Simulation summary

| Crystal | Symmetry | Case | Method | Remark | Result | experiment |
|---|---|---|---|---|---|---|
| Bi2Sb2Se3Te3 | C2/m | sheet, 2 layers | PBE+D3(BJ) | - | mean distance to the nearest neighbour 2.898 Å; height between the outermost atoms 17.00 Å; mean spacing of the layers 9.745 Å | - |
| ZnY2Se4 spinel | - | substitutional Zr on the Y site, 25% Zr doping | DFT (PBEsol) | doubtful | net spin moment of the cell 0.375 μB; largest spin moment on one atom 0.136 μB | - |
| Ge2PBr | Pmn2_1 | free-standing 2D crystal, 1L | DFT-LDA | - | ionization potential 5.73 eV | - |
| β-Ga2Se3 | - | neutral vacancy on the Ga sublattice (site 1 of 2), 30-site supercell | DFT (PBEsol) | doubtful: the moment doesn't fit the electron count, so bands are partly filled on this k-mesh | calculated widest gap near the Fermi level 1.039 eV; calculated gap between filled and empty levels 0.000 eV | undoped Ga2Se3 (β, Cc): band gap 1.98 eV (300 K, indirect, optical absorption) |
| LaB4C2 | Amm2 | substitutional S on the C site, site fraction 1/8 | DFT (PBE) | - | substitution energy -0.19 eV | - |
| tetragonal WSi2 | - | substitutional Mo on the W site, 1-in-9 doping, with -3.6% equibiaxial strain parallel to (001) | DFT (PBEsol) | - | density of states within about 0.4 eV of the Fermi level 0.156 states/eV per atom | - |
| TiMg2GeO6 | R3 | substitutional Ga on the Ge site, site fraction 1/4 | r2SCAN+rVV10 | doubtful: it includes the strain energy of another functional's geometry | substitution energy 1.97 eV | - |
| spinel Al2CdSe4 | - | - | DFT-LDA | - | volume 22.1 Å³/atom | Al2CdSe4 (I-4): volume 25.20 Å³/atom (diffraction) |
| Ti5MoN6 | C2/m | (100) surface, 13.4 Å film | r2SCAN meta-GGA | - | density of states within about 0.2 eV of the Fermi level 0.438 states/eV per atom | - |
| WTiSe2Te2 | P-6m2 | neutral F interstitial, 24-atom cell, from the pure elements | DFT-LDA | doubtful: it includes the strain energy of another functional's geometry | formation energy -1.86 eV | - |
| ordered GaAs0.5Sb0.5(11-20) surface | P3m1 | 6.3 Å thick | HSE06+D4 | - | ionization potential 5.40 eV | - |
| NiCoIrSi6(100) surface | I4mm | 5.8 Å thick | r2SCAN meta-GGA | - | work function 4.99 eV | - |
| NbSi3C4 | P3m1 | substitutional Ga on the Nb site, site fraction 1/4 | WC | doubtful: it includes the strain energy of another functional's geometry | substitution energy 0.22 eV | - |
| rock-salt LiCl | - | - | PBE+D3(BJ) | - | volume 16.0 Å³/atom | volume 17.00 Å³/atom (diffraction) |
| ordered Zr0.5Ti0.5N | R-3m | - | DFT (PBE) | - | density of states within about 0.2 eV of the Fermi level 0.364 states/eV per atom | - |
| Sb2O2BrI | P4mm | sheet, 1 layer | RPBE+D3 | doubtful | electron affinity 5.55 eV | - |
| ordered Sn0.2Ge0.4Si0.4 | Cm | - | r2SCAN meta-GGA | - | volume 23.7 Å³/atom | - |
| MoSSe | P-6m2 | neutral Mo-on-S antisite, 24-atom host supercell, chemical potentials taken from the elemental phases | PBE+D2 | doubtful: it includes the strain energy of another functional's geometry | formation energy 5.10 eV | - |
| Al2In4P5Sb | Pm | - | DFT (PBEsol) | - | volume 24.9 Å³/atom | - |
| TiNi2Zn2SiO8 | Imm2 | - | DFT (PBE) | doubtful: it includes the strain energy of another functional's geometry | energy of mixing from Ni4TiSiO8 and Zn4TiSiO8 in the F-43m structure 0.180 meV/atom | - |
| alpha-Si3N4 | - | neutral vacancy on the N sublattice (site 1 of 4), 28-site supercell | DFT (PBEsol) | - | net spin moment of the cell 0.999 μB; largest spin moment on one atom 0.199 μB | - |
| ordered GeS0.5Se0.5 | Pmc2_1 | free-standing 2D crystal, 1L | DFT (PBEsol) | - | electron affinity 3.49 eV | - |
| Ta2C | - | (10-10) thin film, about 8 Å thick, with niobium in place of the outermost tantalum | DFT-LDA | - | work function 2.98 eV | - |
| NbTiSiGe | Pmmn | - | DFT (PBE) | - | lattice constant a 3.622 Å; lattice constant b 4.647 Å; lattice constant c 7.581 Å; density 6.284 g/cm³; mean distance to the nearest neighbour 2.584 Å; mean distance from Nb to its 12 nearest neighbours 2.857 Å | - |
| ordered Hf0.5Ti0.5O2 | P2_12_12 | - | rev-vdW-DF2 | - | calculated band gap 2.69 eV | Hf0.5Ti0.5O2 (orthorhombic, Pbcn): optical gap 3.42 eV (nanostructure, nanocrystalline sputtered film, allowed indirect transition, optical transmission) |
| ScZr | P3m1 | - | DFT-LDA | - | density of states within about 0.4 eV of the Fermi level 1.422 states/eV per atom | - |
| VTa2C3(001) surface | Immm | 18.6 Å thick | vdW-DF2 | doubtful: it includes the strain energy of another functional's geometry | surface energy 2.90 J/m2 | - |
| SnGe5Si2 | P3m1 | neutral Sn-on-Ge antisite (next to 4 Si), 32-atom cell, from the pure elements | PET-OMat-S (machine-learned potential) | - | formation energy 0.28 eV | - |
| RuRhAl2 | P4/mmm | neutral Rh vacancy, 32-atom cell, from the pure elements | MACE-MPA-0 (machine-learned potential) | - | formation energy 2.37 eV | - |
| wurtzite LiI(10-10) surface | - | 4.0 Å thick | DFT (PBE) | - | calculated smallest direct gap 4.769 eV | LiI (P63mc): optical gap 6.12 eV (film, exciton spectrum) |
| Zr2HfN4 | I-42d | - | r2SCAN meta-GGA | - | shear modulus (Hill average) 25.42 GPa; Young's modulus (Hill average) 71.51 GPa; highest zone-centre vibration of the computed cell 786.1 cm⁻¹; energy of mixing from Hf3N4 and Zr3N4 in the I-43d structure 0.178 meV/atom; Poisson's ratio (Hill average) 0.406 | - |
| 3R-CaSi2(10-11) surface | R-3m | 9.7 Å thick | r2SCAN meta-GGA | doubtful: it includes the strain energy of another functional's geometry | surface energy 1.06 J/m2 | - |